Simulation summary

1. GaAl2N2P (space group P21), +1% uniaxial strain along [100]: DFT (PBE) lattice parameter a 5.914 angstrom, lattice constant b 5.463 angstrom, lattice parameter c 5.863 angstrom, density 3.690 g/cm^3, average distance from each atom to its closest neighbor 2.008 angstrom, shortest P–neighbor distance in the first coordination shell 2.341 angstrom
2. HgZnSeTe (space group R3m), on the lattice of CdZnSeTe: HSE06 hybrid DFT calculated Eg 0.67 eV
3. MnCuZnAl (space group P4mm): PET-OMat-S (machine-learned potential) elastic stiffness coefficient c44 93.33 GPa, ν (Hill average) 0.291, longitudinal wave speed cL in a polycrystal 5.380 km/s, polycrystalline transverse sound velocity 2.920 km/s, ΘD (elastic) 410.6 K
4. monoclinic Sn2Ge3SiN8 (space group C2), +2.4% biaxial strain in the (001) plane: DFT (PBE) lattice parameter a 10.23 angstrom, lattice constant b 7.124 angstrom, lattice parameter c 7.090 angstrom, density 5.493 g/cm^3, average distance from each atom to its closest neighbor 1.865 angstrom, shortest Si–neighbor distance in the first coordination shell 1.784 angstrom
5. monoclinic ZnCd2Te3 (space group Cc): bond-order (force field) mean atomic volume 31.7 A^3/atom
6. MoO3, sheet, +0.8% biaxial strain in its plane: revPBE ionisation energy 8.48 eV
7. α-cristobalite SiO2 (space group P41212): Tersoff (force field) total-energy difference E − E_P213 -35.29 meV atom⁻¹
8. tetragonal Co2Ir (space group I4/mcm): r2SCAN meta-GGA (remark: doubtful) mean atomic volume 13.6 A^3/atom
9. trigonal Al2YScO6 (space group P-3m1), at 5 GPa: DFT (PBE) volume change -2.573 %
10. cubic MoO2 (space group Fd-3m): DFT (PBEsol) mean atomic volume 11.2 A^3/atom; vs experiment: MoO2 (P21/c): volume = 10.83 Å³/atom (diffraction)
11. orthorhombic AlB3N4 (space group Imm2): PET-OMat-S (machine-learned potential) (remark: doubtful: it includes the strain energy of another functional's geometry) formation energy per atom -0.86 eV per atom
12. cubic V2C (space group Fd-3m): SevenNet-0 (machine-learned potential) bulk modulus 212 GPa
13. trigonal Ta5TiC6 (space group P-3m1): PET-OMAD-S (machine-learned potential) bulk modulus 293 GPa
14. Pb2InTaO6 (space group Pmm2): rev-vdW-DF2 average electron effective mass 0.39 m₀
15. rhombohedral PbSi4C5 (space group R3m): optB88-vdW (remark: doubtful: so small a gap may close between the k-points) calculated Eg 0.05 eV
16. tetragonal WTiO5 (space group I4mm): DFT (PBE) density 4.184 g/cm^3, average distance from each atom to its closest neighbor 1.856 angstrom, lattice parameter a 5.163 angstrom, lattice parameter c 9.281 angstrom, average distance from the Ti site to its 5 nearest neighbors 1.897 angstrom
17. orthorhombic Mn3MgF8 (space group Immm): HSE06 hybrid DFT max. atomic spin moment ms 4.654 μB
18. trigonal Ga3AlN4 (space group P3m1), -0.75% uniaxial strain along [11-20]: AM05 mean atomic volume 11.2 A^3/atom
19. orthorhombic NiAuSe2 (space group Amm2), at 1.5 GPa: DFT (PBE) density of states within about 0.4 eV of the Fermi energy 0.800 states/eV per atom
20. BiSb2Se3 (space group P3m1), on the lattice of BiSb2Te3: r2SCAN+rVV10 (remark: doubtful) density of states within about 0.4 eV of the Fermi energy 0.119 states/eV per atom
21. ZrTiSi2 (space group Pmmn): RPBE mean atomic volume 17.0 A^3/atom
22. monoclinic VNaCs2O4 (space group P2_1/m): PBE+U formation energy per atom -2.31 eV per atom
23. rhombohedral Sc5N3P2 (space group R-3m): DFT-LDA density of states within about 0.2 eV of the Fermi energy 0.261 states/eV per atom
24. monoclinic Sn4S2SeTe (space group C2/m), -0.5% biaxial strain in the (100) plane: optB88-vdW calculated Eg 0.00 eV
25. cubic Cr6W6B (space group Fd-3m): DFT (PBE) mean atomic volume 13.4 A^3/atom
26. tetragonal RuNbPb2O6 (space group P4/mmm), -1.5% biaxial strain in the (001) plane: MACE-MPA-0 (machine-learned potential) ΔE vs. the undeformed cell 5.133 meV atom⁻¹, average in-plane stress (tensile positive) -4.176 GPa
27. trigonal AlGaAs2 (space group P3m1): PBE+D3(BJ) min. optical phonon freq. at Γ (imag. as negative) 60.70 cm^-1
28. MgTi (space group R-3m), on the lattice of MgHf: DFT (PBEsol) min. optical phonon freq. at Γ (imag. as negative) 108.7 cm^-1
29. trigonal SnZnIn2O4 (space group P-3m1): DFT-LDA (remark: doubtful) density of states within about 0.2 eV of the Fermi energy 0.311 states/eV per atom
30. monoclinic PdZrHfP (space group P2_1/m): PW91 density of states within about 0.2 eV of the Fermi energy 0.706 states/eV per atom
31. rhombohedral GaAlY2N4 (space group R3m): PET-OMat-S+D3(BJ) (machine-learned potential) formation energy per atom -1.18 eV per atom
32. CuGaO2 (space group I4mm), at 8 GPa: r2SCAN+D3(BJ) mean atomic volume 11.4 A^3/atom; vs experiment: CuGaO2 (R-3m) at ambient pressure: volume = 11.32 Å³/atom (diffraction)